DFT results

1. ordered In0.875Al0.125As (I-4m2), In-site Zn (site 2 of 2), 1 in 14: HSE computed widest band gap in the vicinity of the Fermi level 0.684 eV, computed gap between the highest occupied and lowest unoccupied levels 0.000 eV
2. CdZn5S3Se3 (R3): ωB97X computed widest band gap in the vicinity of the Fermi level 7.034 eV, computed gap between the highest occupied and lowest unoccupied levels 7.034 eV
3. YSeO3F (P2_1/c): HISS computed widest band gap in the vicinity of the Fermi level 6.668 eV, computed gap between the highest occupied and lowest unoccupied levels 6.668 eV
4. calcium aluminum oxide Ca2Al2O5 (Ima2), Ca-site Ti, 1 in 8: HSE computed widest band gap in the vicinity of the Fermi level 3.213 eV, computed gap between the highest occupied and lowest unoccupied levels 2.100 eV, cell spin magnetic moment 2 μB, maximum local spin moment 1.494 μB
5. Ba3SiO5 (P-43m), Si-site Bi, 1 in 4: HSE computed widest band gap in the vicinity of the Fermi level 1.949 eV, computed gap between the highest occupied and lowest unoccupied levels 1.643 eV, cell spin magnetic moment 1 μB, maximum local spin moment 0.198 μB
6. fergusonite LuNbO4 (C2/c), Lu-site Sr, 1 in 4: WC computed widest band gap in the vicinity of the Fermi level 3.715 eV, computed gap between the highest occupied and lowest unoccupied levels 0.000 eV
7. OsClBr3 (Cc), neutral Os monovacancy, 30-atom cell: HSE computed widest band gap in the vicinity of the Fermi level 0.812 eV, computed gap between the highest occupied and lowest unoccupied levels 0.812 eV, cell spin magnetic moment 12 μB, maximum local spin moment 1.997 μB
8. sodium actinium iron hydride NaAcFeH6 (P3m1), neutral H monovacancy (site 1 of 2), 27-atom cell: HSE computed widest band gap in the vicinity of the Fermi level 1.483 eV, computed gap between the highest occupied and lowest unoccupied levels 1.483 eV, cell spin magnetic moment 1 μB, maximum local spin moment 0.414 μB
9. ordered Ga0.8Al0.2As0.2Sb0.8 (Imm2): HSE computed widest band gap in the vicinity of the Fermi level 0.906 eV, computed gap between the highest occupied and lowest unoccupied levels 0.906 eV
10. ordered In0.75Al0.25As (Amm2): HSE computed widest band gap in the vicinity of the Fermi level 0.873 eV, computed gap between the highest occupied and lowest unoccupied levels 0.873 eV
11. chalcopyrite ZnSnP2 (I-42d), Zn-site In, 10% In: HSE computed widest band gap in the vicinity of the Fermi level 1.512 eV, computed gap between the highest occupied and lowest unoccupied levels 0.000 eV; vs measured: undoped ZnSnP2 (I-42d): band gap 1.66 eV
12. ordered CsCaP0.5As0.5 (P4mm): HSE computed widest band gap in the vicinity of the Fermi level 2.319 eV, computed gap between the highest occupied and lowest unoccupied levels 2.319 eV
13. TiSnS3Se, neutral S monovacancy (site 2 of 3) in a sheet, 36-atom cell: HSE computed widest band gap in the vicinity of the Fermi level 0.260 eV, computed gap between the highest occupied and lowest unoccupied levels 0.000 eV
14. ordered MoS1.25Se0.75 (P3m1), S-site Sb (site 1 of 5), 6.67% Sb: ωB97X (remark: doubtful: the moment doesn't fit the electron count, so bands are partly filled on this k-mesh) computed widest band gap in the vicinity of the Fermi level 0.434 eV, computed gap between the highest occupied and lowest unoccupied levels 0.000 eV, cell spin magnetic moment 0.778 μB, maximum local spin moment 0.148 μB
15. Sr4BiBr5 (C2/m), neutral Br vacancy (site 2 of 3), 30-atom cell: GW (G0W0@r2SCAN) computed widest band gap in the vicinity of the Fermi level 1.428 eV, computed gap between the highest occupied and lowest unoccupied levels 1.428 eV
16. lanthanum gallium telluride La5GaTe8 (I-4), La-site Y (site 2 of 2), 1 in 10: DD-r2SCANH computed widest band gap in the vicinity of the Fermi level 1.579 eV, computed gap between the highest occupied and lowest unoccupied levels 1.579 eV
17. Zn4As2Se (Cmcm): HSE computed widest band gap in the vicinity of the Fermi level 1.046 eV, computed gap between the highest occupied and lowest unoccupied levels 1.046 eV
18. In6TeS2Se3 (P3m1), S-site P (site 1 of 2), 12.5% P: HSE06+D3(BJ) computed widest band gap in the vicinity of the Fermi level 0.618 eV, computed gap between the highest occupied and lowest unoccupied levels 0.154 eV, cell spin magnetic moment 1 μB, maximum local spin moment 0.353 μB
19. CdGa2Se2Te2 (P1), Ga-site Pb (site 1 of 2), 25% Pb: HSE computed widest band gap in the vicinity of the Fermi level 0.373 eV, computed gap between the highest occupied and lowest unoccupied levels 0.000 eV
20. InSiTe3, In-site Ge in a sheet, 1 in 6: GGA-PBEsol computed widest band gap in the vicinity of the Fermi level 0.538 eV, computed gap between the highest occupied and lowest unoccupied levels 0.000 eV
21. strontium gadolinium oxide Sr3Gd4O9 (R3): TPSSh computed widest band gap in the vicinity of the Fermi level 4.056 eV, computed gap between the highest occupied and lowest unoccupied levels 4.056 eV, maximum local spin moment 6.745 μB
22. yttrium scandium indium nitride YScInN3 (P4/nmm), neutral N monovacancy (next to 1 In and 5 Y), 48-atom cell: HSE (remark: doubtful) computed widest band gap in the vicinity of the Fermi level 0.954 eV, cell spin magnetic moment 0.000 μB, maximum local spin moment 0.000 μB
23. copper aluminum tin selenide CuAlSnSe4 (Imma), Cu-site Ni, 1 in 4: HSE computed widest band gap in the vicinity of the Fermi level 0.512 eV, computed gap between the highest occupied and lowest unoccupied levels 0.512 eV, cell spin magnetic moment 1 μB, maximum local spin moment 0.995 μB; vs measured: undoped CuAlSnSe4 (tetragonal): band gap 1.9 eV
24. ordered Sr0.5Ca0.5HfO3 (Imm2), neutral O self-interstitial, 30-atom cell: GGA-PBEsol computed widest band gap in the vicinity of the Fermi level 3.937 eV, computed gap between the highest occupied and lowest unoccupied levels 3.937 eV
25. BaYAgS2Se (Cmcm), Se-site Sb, 1 in 6: M05 computed widest band gap in the vicinity of the Fermi level 1.353 eV, cell spin magnetic moment 1 μB, maximum local spin moment 0.339 μB
26. ordered Cu2ZnSiTe0.25Se3.75 (P1): vdW-DF-C09 computed widest band gap in the vicinity of the Fermi level 0.660 eV, computed gap between the highest occupied and lowest unoccupied levels 0.660 eV
27. Mg2ZnO3 (P4/mmm): HSE computed widest band gap in the vicinity of the Fermi level 4.098 eV, computed gap between the highest occupied and lowest unoccupied levels 4.098 eV
28. calcium zinc manganese oxide Ca3ZnMnO6 (R-3c), Zn-site Co, 1 in 4: r²SCAN (remark: not the ground state; doubtful: the run may have ended in a false, metastable or unconverged electronic or spin state) computed widest band gap in the vicinity of the Fermi level 0.993 eV, computed gap between the highest occupied and lowest unoccupied levels 0.000 eV
29. AgNCO (Cmcm), Cu substituting for Ag, 12.5% Cu: HSE06+D3 computed widest band gap in the vicinity of the Fermi level 3.472 eV, computed gap between the highest occupied and lowest unoccupied levels 3.472 eV; vs measured: undoped AgNCO (Cmcm): optical gap 4.0 eV (optical)
30. RaAg2SnS4 (I222), neutral S vacancy, 32-atom cell: r2SCANh computed widest band gap in the vicinity of the Fermi level 1.879 eV, computed gap between the highest occupied and lowest unoccupied levels 1.879 eV
31. BaGeAs2O8 (C2/m), neutral O monovacancy (site 2 of 3), 36-atom cell: GGA-PBEsol computed widest band gap in the vicinity of the Fermi level 2.949 eV, computed gap between the highest occupied and lowest unoccupied levels 2.949 eV
32. barium holmium niobium oxide Ba2HoNbO6 (Fm-3m), Ba-site Rb, 1 in 8: GGA-PBEsol computed widest band gap in the vicinity of the Fermi level 0.655 eV, computed gap between the highest occupied and lowest unoccupied levels 0.000 eV